Computed values

LDA gives monoclinic Ca2AgAuP2 (C2/m) a volume of 20 Å³/atom. r2SCAN+SOC predicts that tetragonal Zr4AuGe (I422) has a volume of 21 Å³/atom. PBEsol predicts that TaNb2N3 (P4/mmm) has a volume of 13 Å³/atom. mBEEF predicts that tetragonal GaAlPN (P-4m2) has a volume of 15 Å³/atom. r2SCAN gives monoclinic K2YBiSe4 (P2/m) a volume of 30 Å³/atom. rigid-ion Morse (force field) gives tetragonal Sr3Al2O6 (I4/mmm) a volume of 13 Å³/atom. r2SCAN gives rhombohedral PbCrF6 (R-3m) a volume of 13 Å³/atom. PET-OMat-S (machine-learned potential) predicts that rhombohedral Sr4N2HI (R-3m) has a volume of 24 Å³/atom. r2SCAN+D3(BJ) predicts that ScVO4 (Cmcm) has a volume of 13 Å³/atom. Experiment gives ScVO4 (I41/amd) a volume of 11.72 Å³/atom (diffraction). vdW-DF2 gives wurtzite ZnS (+1% (10-10) biaxial strain) a volume of 22 Å³/atom. Experimentally, unstrained ZnS (P63mc) has a volume of 19.81 Å³/atom (diffraction). PBEsol predicts that tetragonal HfTaW2Mo4 (P4/mmm) has a volume of 16 Å³/atom. PET-OMat-S (machine-learned potential) gives tetragonal Fe2AgAl3 (P4/mmm) a volume of 13 Å³/atom. PBEsol gives orthorhombic HfRhPtAu (Pmmm) a volume of 16 Å³/atom. r2SCAN predicts that L12 TiIr3 (Pm-3m) (+2% biaxial strain in the (111) plane) has a volume of 15 Å³/atom. In the lab, unstrained TiIr3 (Pm-3m) shows a volume of 14.21 Å³/atom (diffraction). r2SCAN+D3(BJ) predicts that orthorhombic Na2Pd3O4 (Immm) (-2% axial strain in the [001] direction) has a volume of 12 Å³/atom. PET-OMAD-S (machine-learned potential) gives cubic V (Fm-3m) a volume of 13 Å³/atom. When V (Im-3m) is measured, the volume is 13.72 Å³/atom (diffraction). HSE06 gives tetragonal CaCoSn (P4/nmm) a volume of 24 Å³/atom. optB88-vdW gives KNaH4N2 (Pm) a volume of 12 Å³/atom. PET-OMAD-S (machine-learned potential) predicts that tetragonal MgCuSi (P4/nmm) has a volume of 16 Å³/atom. PET-OMAD-S (machine-learned potential) predicts that rhombohedral CdInSbS (R3m) has a volume of 30 Å³/atom. PET-MAD-S 1.6 (machine-learned potential) predicts that monoclinic Mg4CdZnS6 (P2/m) has a volume of 18 Å³/atom. PET-MAD-S 1.6 (machine-learned potential) gives tetragonal CdZnSnSe4 (I-4) (+2% (001) biaxial strain) a volume of 28 Å³/atom. HSE06+D3(BJ) gives triclinic Al2Te2ClI (P1) a volume of 32 Å³/atom. HSE06+D3(BJ) predicts that TiSeTe (P-3m1) has a volume of 22 Å³/atom. LDA predicts that MoNiGe (P-6m2) has a volume of 13 Å³/atom. SCAN gives cubic NbPt3 (Pm-3m) a volume of 15 Å³/atom. As measured, NbPt3 (P21/m) has a volume of 15.35 Å³/atom (diffraction). LDA predicts that rhombohedral BaPdSi2 (R-3m) has a volume of 21 Å³/atom. r2SCAN+rVV10 gives trigonal Mg2Al2Te4Se (P-3m1) (-0.5% axial strain in the [1-100] direction) a volume of 28 Å³/atom. rVV10 predicts that trigonal ZrSnS2Se2 (P-3m1) has a volume of 25 Å³/atom. LDA gives rhombohedral MgHgZn3Se5 (R3m) a volume of 24 Å³/atom. SevenNet-l3i5 (machine-learned potential) gives CaMnF6 (R-3) (+1% biaxial strain in the (0001) plane) a volume of 17 Å³/atom. revTPSS gives orthorhombic KNbO3 a volume of 13 Å³/atom. When it is measured, the volume is 12.94 Å³/atom (diffraction).